Simulation summary

Compound, Space group, expt., Method, Bulk modulus B0 [GPa]
chrysoberyl (BeAl2O4), -, "bulk modulus 240 GPa (single crystal, aggregate average of measured single-crystal elastic constants)", r2SCAN+U, 236
MgCN2, No. 166, -, r2SCAN, 106
CsAg3Se2, C2/m, -, r2SCAN, 32
Co4Al5Si, No. 156, -, r2SCAN, 153
ScTaGe, No. 139, -, r2SCAN+rVV10, 127
Mg2MnGa3, No. 63, -, r2SCAN, 63
CaMgP2O7, No. 2, -, r2SCAN+U, 78
Sr5Bi3O, No. 62, -, r2SCAN, 33